First-principles data

Cs (P63/mmc)
functional: DFT-PBEsol
volume: 108 Å³/atom
experimental value: Cs (Im-3m): volume = 110.45 Å³/atom (5 K, diffraction)

GeSi3O8 (C2/m), +2% uniaxial strain along [001]
functional: HSE06@PBE
theoretical electronic band gap: 6.2 eV

ordered W0.5Mo0.5Te2 (No. 11), +2.4% equibiaxial strain in (001)
functional: rVV10
theoretical electronic band gap: 0.0 eV

rock-salt tin monophosphide (No. 225), uniaxial [001] strain of -1.5%
functional: MACE-MPA-0 (machine-learned potential)
strain energy Es: 2.816 meV/atom
applied uniaxial stress (σ > 0 for tension): -2.888 GPa

Li2BiNbO6 (No. 148), under an applied pressure of 2 GPa
functional: DFT-PBE
hole conductivity effective mass (directional harmonic mean): 2.213 m0

GaAs (gallium arsenide)
functional: DFT (LDA)
theoretical electronic band gap: 0.4 eV
experimental value: band gap = 1.4 eV (cubic, 298 K)

CoNi2Cu2 (No. 160)
functional: MACE-MPA-0 (machine-learned potential)
Voigt–Reuss–Hill shear modulus: 76.49 GPa
Hill-averaged Young's modulus: 199.3 GPa
second-order elastic constant C11: 299.5 GPa
second-order elastic constant C12: 121.8 GPa
second-order elastic constant C13: 88.00 GPa
second-order elastic constant C33: 322.4 GPa

KCl (potassium chloride)
functional: DFT (LDA)
static relative permittivity: 5
experimental value: static permittivity = 4.68 (temperature doubtful, printed as about 20 K)

SiAl7 (P4/mmm)
functional: PET-OMAD-S (machine-learned potential)
ΔEf: 0.0 eV atom⁻¹

Zn2Sn2GeO8 (No. 12)
functional: TPSS
volume: 13 Å³/atom

RbGaOSe (No. 25)
functional: MACE-MPA-0 (machine-learned potential)
remark: without LO-TO splitting
highest-frequency Γ mode without LO–TO splitting: 429 cm-1

CSi9 (No. 160)
functional: GFN1-xTB (tight binding)
volume: 20 Å³/atom

Ca2Ag3Ga3 (No. 6), -1.5% equibiaxial strain in (010)
functional: DFT-PBE
D(E) averaged from about 0.2 eV below to about 0.2 eV above EF: 0.468 states/eV per atom
strain energy Es: 3.076 meV/atom
direction-averaged in-plane stress σip (positive for tension): -1.401 GPa

Na2GaAlO4 (C2/m)
functional: rSCAN
remark: doubtful
hole conductivity effective mass (directional harmonic mean): 1.515 m0

ordered Mg0.5Cd0.5F2 (No. 65), +0.5% equibiaxial strain in (001)
functional: DFT-PBE
strain energy Es: 0.315 meV/atom
direction-averaged in-plane stress σip (positive for tension): 0.745 GPa

NiFe (No. 166)
functional: DFT-PBEsol
remark: doubtful: it includes the strain energy of another functional's geometry
energy relative to the P4mm phase: 45.81 meV/atom